Simulation summary

| Formula | Symmetry | Method | Mean atomic volume [Å^3/atom] | experimental value |
|---|---|---|---|---|
| rock-salt LuTe | Fm-3m | DFT-r2SCAN | 27.3 | volume 26.48 Å³/atom (diffraction) |
| NbGeAs | P4/nmm | DFT-r2SCAN | 17.0 | - |
| NO2Br | Pmmn | r2SCAN+D4 | 20.1 | - |
| Bi₂S₂AtI | #25 | r2SCAN+rVV10 | 36.0 | - |
| L12 La₃In | - | DFT-r2SCAN | 32.8 | volume 32.88 Å³/atom (diffraction) |
| Zr₄BSe₃ | #160 | DFT-r2SCAN | 18.9 | - |
| lead metaantimonate | #162 | DFT-r2SCAN | 14.7 | volume 14.54 Å³/atom (diffraction) |
| calcium arsenide (CaAs₃) | #2 | DFT-r2SCAN | 23.4 | volume 22.86 Å³/atom (diffraction) |